{"compound": "trigonal rubidium lithium mercury fluoride RbLiHgF6", "space_group": "P312, No. 149", "system": "lattice fixed to that of KLiHgF6", "method": "M11-L", "calculated energy band gap [eV]": 0.00}
{"compound": "tetragonal intermetallic ZnAg", "space_group": "P4/nmm, No. 129", "method": "HSEsol", "calculated energy band gap [eV]": 0.00, "experiment": "ZnAg (phase not stated): band gap 0 eV (metallic, no gap)"}
{"compound": "monoclinic intermetallic CrCo3Ni", "space_group": "Cm, No. 8", "method": "HSE12s", "remark": "doubtful: it relaxed to a cell whose proportions differ from the given one's by over 8%", "calculated energy band gap [eV]": 0.00}
{"compound": "rhombohedral ordered In0.75Al0.25P", "space_group": "R3m, No. 160", "method": "DFT (PBEsol)", "calculated energy band gap [eV]": 0.99, "experiment": "In0.75Al0.25P (alloy, P63mc): band gap 2.05 eV (nanostructure, 300 K, cathodoluminescence)"}
{"compound": "hexagonal MoN2 (molybdenum dinitride)", "space_group": "P-6m2, No. 187", "method": "PBEsol+DMFT", "calculated energy band gap [eV]": 1.11}
{"compound": "tetragonal intermetallic LaHf2Al4", "space_group": "I4/mmm, No. 139", "system": "lattice fixed to that of LaNb2Al4", "method": "HSE06 hybrid DFT", "calculated energy band gap [eV]": 0.00}
{"compound": "V4Se4Br3Cl", "space_group": "Cm", "method": "HSE06+D3(BJ)", "calculated energy band gap [eV]": 1.12}
{"compound": "monoclinic YPb2SbO6", "space_group": "C2/m, No. 12", "method": "MGGAC", "calculated energy band gap [eV]": 2.71}
{"compound": "HfVO4", "space_group": "I41md", "method": "r2SCAN meta-GGA", "calculated energy band gap [eV]": 0.00}
{"compound": "rhombohedral ordered In0.75Al0.25As", "space_group": "R3m, No. 160", "method": "HISS", "calculated energy band gap [eV]": 1.25}
{"compound": "rhombohedral MgTe (magnesium telluride)", "space_group": "R-3m, No. 166", "system": "+2% uniaxial deformation along [11-20], cell otherwise fixed", "method": "HSE06+D3", "calculated energy band gap [eV]": 2.78, "experiment": "unstrained MgTe (phase not stated): band gap 3.5 eV (approximate value)"}
{"compound": "trigonal Ga6Se5S", "space_group": "P3m1, No. 156", "system": "at 1.5 GPa", "method": "evGW@r²SCAN", "calculated energy band gap [eV]": 2.09}
{"compound": "rhombohedral ordered Ga0.5Al0.5N", "space_group": "R3m, No. 160", "system": "at 2 GPa", "method": "GW (G0W0 from r²SCAN)", "calculated energy band gap [eV]": 4.44}
{"compound": "MoNi", "space_group": "Pmma", "method": "HSEsol", "calculated energy band gap [eV]": 0.00}
{"compound": "tetragonal ZrGeO4 (zirconium germanate)", "space_group": "I41/amd, No. 141", "method": "DFT (PBEsol)", "calculated energy band gap [eV]": 4.29}
{"compound": "D022 vanadium trialuminide", "space_group": "I4/mmm, No. 139", "system": "(110) plane strained biaxially by +1%", "method": "HSE06 hybrid DFT", "calculated energy band gap [eV]": 0.00}
{"compound": "orthorhombic intermetallic ScPdAg", "space_group": "Cmcm, No. 63", "method": "HSE12s", "calculated energy band gap [eV]": 0.00}
{"compound": "tetragonal lithium copper gallium selenide LiCuGa2Se4", "space_group": "I-4, No. 82", "method": "rMS-RPBEl", "calculated energy band gap [eV]": 1.21}
{"compound": "monoclinic Ag2ZnSiSe2S2", "space_group": "C2, No. 5", "method": "DSH", "calculated energy band gap [eV]": 2.81}
{"compound": "orthorhombic Sc2Se3 (scandium(III) selenide)", "space_group": "Immm, No. 71", "method": "r²SCAN0", "calculated energy band gap [eV]": 2.41, "experiment": "Sc2Se3 (Fddd): band gap 2.13 eV"}
{"compound": "cubic barium thallium vanadium oxide Ba2TlVO6", "space_group": "Fm-3m, No. 225", "method": "PBE0", "calculated energy band gap [eV]": 3.51}
{"compound": "Mg2CdZnTe4", "space_group": "Pmm2", "method": "PBEsol+U", "calculated energy band gap [eV]": 1.54}
{"compound": "triclinic Li2ScTlS2Se2", "space_group": "P1, No. 1", "method": "r²SCAN+rVV10", "calculated energy band gap [eV]": 1.90}
{"compound": "chalcopyrite copper gallium sulfide", "method": "r2SCAN meta-GGA", "remark": "doubtful: two programs disagree under PBEsol", "calculated energy band gap [eV]": 1.25, "experiment": "band gap 2.4 eV (chalcopyrite)"}